First-principles data

According to DD-r2SCANH, vanadium pentafluoride (space group No. 9) (P = 2 GPa) has a calculated lowest direct bandgap of 7.976 eV.
At the GGA-PBEsol level, Zr4InGeN2 (space group No. 187) shows an atomic volume of 16.3 Å³ per atom.
According to vdW-DF-cx, TaNi5 (space group No. 65) (remark: doubtful: it includes the strain energy of another functional's geometry) has a formation energy from the elements of -0.25 eV per atom.
At the SG4 level, CuAlSeTe (space group No. 9) shows a direction-averaged hole mass m_h (harmonic mean) of 0.260 m_0.
When Lu2SiO5 (C2/c) is measured, the optical gap is 6.6 eV (8 K). At the HISS+SOC level, LSO (space group No. 141) shows a calculated lowest direct bandgap of 5.855 eV.
At the TM level, BaMnGe (space group No. 129) (-2% isotropic strain within the (100) plane) shows a calculated VBM–CBM gap of 0.00 eV.
According to rev-vdW-DF2, iron tetrachloride (space group No. 65) has a maximum atom-resolved spin moment of 1.705 μ_B.
At the PBEsol0+SOC level, MgCd4O5 (space group No. 82) (-2.25% uniaxial deformation along [001]) shows a calculated VBM–CBM gap of 2.23 eV.